| compound | space group | system | functional | result | experiment |
|---|---|---|---|---|---|
| trigonal ZrZnTe | P-3m1 | - | r²SCAN+rVV10 | theoretical density 6.38 g cm⁻³; atomisation energy per atom 4.01 eV/atom; DOS at the Fermi level 0.56 per eV per atom | - |
| tetragonal AlLuSrO4 | I4mm | - | HSE06 | calculated min. direct gap 5.85 eV | - |
| monoclinic TaTe2Br6 | C2/m | - | r²SCAN | total magnetic moment per atom 0.00 μB/atom | - |
| monoclinic lithium metavanadate | C2/c | - | G0W0 from r²SCAN | minimum direct gap from r²SCAN-based G₀W₀ 5.58 eV; energy difference between the lowest direct and fundamental quasiparticle gaps (G₀W₀, r²SCAN starting point) 0.11 eV | band gap = 3.1 eV (powder, 295 K, diffuse reflectance) |
| tetragonal Bi2NiZr4 | I4/mcm | - | PBE | theoretical density 8.59 g cm⁻³; formation energy with respect to competing phases 45 meV/atom; atomisation energy per atom 5.34 eV/atom; DOS at the Fermi level 1.00 per eV per atom | - |
| monoclinic CuCoSe2O6 | P21/c | - | r²SCAN+U | theoretical density 5.44 g cm⁻³ | - |
| hexagonal Al3AgTh2 | P6/mmm | - | r²SCAN | G 43 GPa; Young's modulus E 110 GPa | - |
| triclinic Tl2GeS3 | P-1 | - | r²SCAN, on the structure from HSEsol | ε∞ (r2SCAN) 6.70 | - |
| TlFeF4 | P4/mbm | - | r²SCAN+U+rVV10 | highest magnetic moment on any atom 4.03 μ_B; volume magnetization μ0M 0.00 T; energy of the lowest non-ferromagnetic order relative to the ferromagnetic state -92 meV per magnetic atom | - |
| cubic LiBrF6 | Fm-3m | - | r²SCAN | theoretical density 2.81 g cm⁻³; formation energy with respect to competing phases 53 meV/atom; atomisation energy per atom 2.50 eV/atom | - |
| rhombohedral Mn2GeSiTe6 | R3 | transition: Curie | r²SCAN | energy of the disordered local moment (DLM) state above the ordered state 67 meV per spin; local magnetic moment ratio m_disordered/m_ordered 99 %; pressure difference Δp (magnetically disordered minus ordered) 0.0 GPa | - |
| orthorhombic Sr3TeO4I2 | Amm2 | - | r²SCANh | calculated band-gap energy 4.30 eV | - |
| tetragonal Be3Pt | I4/mmm | - | r²SCAN | V/N 9.9 Å³ per atom | - |
| rhombohedral VFe3O6 | R-3 | transition: Curie | r²SCAN+U fit to orders, mean field | mean-field Curie temperature from energy mapping 931 K | - |
| CaAuAs | P63/mmc | - | r²SCAN | theoretical density 7.72 g cm⁻³; formation energy with respect to competing phases -124 meV/atom; atomisation energy per atom 3.78 eV/atom; DOS at the Fermi level 0.03 per eV per atom | - |
| orthorhombic MnNa2F4 | Pbam | - | r²SCAN+U | E_form -2.97 eV/atom | - |
| monoclinic RbTl3CO3Cl2 | Pm | - | r²SCAN+rVV10 | G 9 GPa; Young's modulus E 25 GPa | - |
| Mn2Rh3Ge | P-3m1 | pair: Ge Mn | PET-OMATPES, in a cluster expansion on structures that the potential relaxed and DFT didn't | ordering energy from an MLIP-based cluster expansion 21 meV/atom | - |
| rhombohedral BeNi3FeSi3 | R3 | - | PBE | theoretical density 6.30 g cm⁻³; atomisation energy per atom 5.11 eV/atom; DOS at the Fermi level 0.18 per eV per atom | - |
| orthorhombic BaLi2 | Imma | - | r²SCAN | E_form 0.01 eV/atom | - |
| rhombohedral BiRb2CsF6 | R3 | - | r²SCAN | theoretical density 4.55 g cm⁻³; formation energy with respect to competing phases 10 meV/atom; atomisation energy per atom 3.80 eV/atom | - |
| Pb2(PO4)I | P-1 | - | a Pourbaix diagram (r²SCAN, with tabulated energies of ions and oxides) | maximum fraction of atoms other than O and H dissolved or released as gas at pH 5 to 9 and 0.6 to 1 V 100 %; volume of O-bearing solid decomposition products relative to the original material where it is least stable (pH 5 to 9, 0.6 to 1 V) 0.7; worst-case driving force for decomposition in water (5 ≤ pH ≤ 9, 0.6 to 1 V) 0.04 eV/atom; base-10 logarithm of the highest molal solubility between pH 5 and 9 and between 0.6 and 1 V 0.00 | - |
| trigonal Be4TaC3 | P3m1 | - | r²SCAN | V/N 7.9 Å³ per atom | - |
| monoclinic ReMgO4 | C2/m | - | r²SCAN | incompressibility 172 GPa | - |